1. bcc Ar in Im-3m, pressure: 2 GPa: HSE06+D3 calculated bandgap 10.6 eV [experiment: Ar (solid, Fm-3m) at ambient pressure: band gap 14.16 eV]
2. ZrSe2 in P4/nmm, at the lattice parameters of PuSe2: HSE06 calculated bandgap 0.0 eV [experiment: unstrained ZrSe2 (P-3m1): band gap 1.18 eV]